DFT results

Formula & Symmetry & System & Method & Remark & Atomic volume [A^3/atom] & measured \\
\hline
CoCu4Ag4 & No. 139 & - & DFT-HSE06 & not the ground state & 14.8 & - \\
Mg2AgAlTe4 & No. 121 & biaxial ε_∥ = -1%, (100) plane & DFT-r2SCAN & - & 32.0 & - \\
NaAs4N3O6 & P6/mmm & - & r2SCAN+D3(BJ) & - & 15.3 & - \\
PbTi3O7 & No. 11 & - & GFN1-xTB (tight binding) & - & 10.7 & - \\
VO2(R) & - & ε_[110] = +2.4%, uniaxial & DFT-r2SCAN & - & 9.9 & unstrained VO2 (P42/mnm): volume = 9.77 Å³/atom (diffraction) \\
B-Ta2O5 & - & ε_[100] = -1.5%, uniaxial & MACE-MPA-0 (machine-learned potential) & - & 12.3 & unstrained Ta2O5 (Pmmm): volume = 12.73 Å³/atom (diffraction) \\
CdGa2HfO6 & No. 187 & - & DFT-PBEsol & - & 12.7 & - \\
HfTi4N5 & No. 71 & ε_[010] = -0.5%, uniaxial & GFN1-xTB (tight binding) & - & 9.3 & - \\
Ga3Al3N4P2 & P3m1 & - & DFT-r2SCAN & - & 13.6 & - \\
Fe6TlSn & P4/mmm & no spin & DFT-r2SCAN & - & 12.6 & - \\
LaLiCu2Ni2 & No. 164 & - & PET-MAD-S 1.6 (machine-learned potential) & - & 15.7 & - \\
Zr6Zn7 & No. 166 & - & DFT-r2SCAN & - & 17.7 & - \\
Y2Ni3AlGe4 & P-4m2 & - & DFT-PBEsol & - & 16.0 & - \\
Sn2Te & No. 194 & - & BLYP & - & 34.1 & - \\
Ba2AgPd3Zn4 & No. 21 & - & DFT-r2SCAN & - & 21.5 & - \\
Ti5Ir & No. 12 & - & HISS & - & 16.1 & - \\
Sc2BiSbSe6 & No. 8 & - & rVV10 & - & 26.8 & - \\
SrCa5Pt3Li3 & No. 8 & pressure: 1 GPa & DFT-HSE06 & - & 27.7 & - \\
In4P2BiSb & Pm & Pm order with 83% unlike pairs & DFT-r2SCAN & - & 31.0 & - \\
LaYSn2Sb2O12 & No. 157 & biaxial ε_∥ = +1.5%, (0001) plane & DFT-r2SCAN & - & 14.0 & - \\
Ni3Fe & No. 139 & - & DFT-PBEsol & - & 10.6 & Ni3Fe (Pm-3m): volume = 11.14 Å³/atom (diffraction) \\
Ti3VRu2Si4 & No. 38 & ε_[010] = +3%, uniaxial & DFT-PBEsol & - & 14.1 & - \\
Zr4N3O & No. 65 & - & DFT-PBEsol & - & 11.8 & - \\
VGe & No. 198 & - & DFT-r2SCAN & - & 14.2 & - \\
ZrPdGa & No. 194 & - & optB88-vdW & - & 17.2 & - \\
GaB4N3P2 & R3m & - & PET-OMat-S (machine-learned potential) & - & 9.4 & - \\
LiNO3 & No. 167 & - & SevenNet-0+D3(BJ) (machine-learned potential) & - & 9.6 & - \\
Hf7Rh6 & No. 166 & - & DFT-r2SCAN & - & 17.6 & - \\
C2N2Se & No. 64 & - & HSE06+D3(BJ) & - & 20.4 & C2N2Se (Pbca): volume = 20.38 Å³/atom (diffraction) \\
BeTl2GeTe4 & I-42m & I-42m order with 33% unlike pairs & DFT-PBEsol & - & 27.9 & - \\
L12 VPd3 & - & biaxial ε_∥ = +0.5%, (001) plane & DFT-PBEsol & - & 14.2 & unstrained VPd3 (I4/mmm): volume = 14.34 Å³/atom (diffraction) \\
InAlSb2 & No. 115 & pressure: 2 GPa & MACE-MPA-0 (machine-learned potential) & - & 31.5 & - \\